| compound | symmetry | system | method | remark | result | experiment |
|---|---|---|---|---|---|---|
| Cd2Hg6S7Se | #8 | - | PET-OMAD-S (machine-learned potential) | without LO-TO splitting | top optical phonon 285 cm⁻¹ | - |
| Na6O2ClBr | P4/mmm | - | SevenNet-0 (machine-learned potential) | - | volume 19.1 Å³ per atom | - |
| NbO4Ti | #65 | uniaxial strain ∥ [100]: -1.5% | PBEsol | - | lattice constant a 6.521 Å; lattice constant b 6.746 Å; lattice constant c 2.973 Å; density 5.199 g/cm³; mean distance to the nearest neighbour 1.972 Å; shortest distance from Nb to its first shell of neighbours 1.987 Å | - |
| Sb2Se5Sn2 | #8 | (001) plane strained biaxially by +2.4%, remaining dimensions unchanged | TPSS | - | calculated band gap 0.00 eV | - |
| ordered Ge0.2Si0.8 | #8 | - | PET-OMat-S (machine-learned potential) | - | volume 21.0 Å³ per atom | - |
| MoSSe3W | #156 | +1.6% uniaxial deformation along [11-20], cell otherwise fixed | MACE-MPA-0+D3(BJ) (machine-learned potential) | - | energy relative to the unstrained cell 3.190 meV/atom; uniaxial stress, positive in tension 3.141 GPa | - |
| strontium plumbate | #63 | - | r2SCAN | - | calculated smallest direct gap 1.137 eV | SrPbO3 (Pnma): band gap = 1.76 eV (optical) |
| GaO2Tl | #99 | - | LDA | - | mean electron mass 0.25 electron masses | - |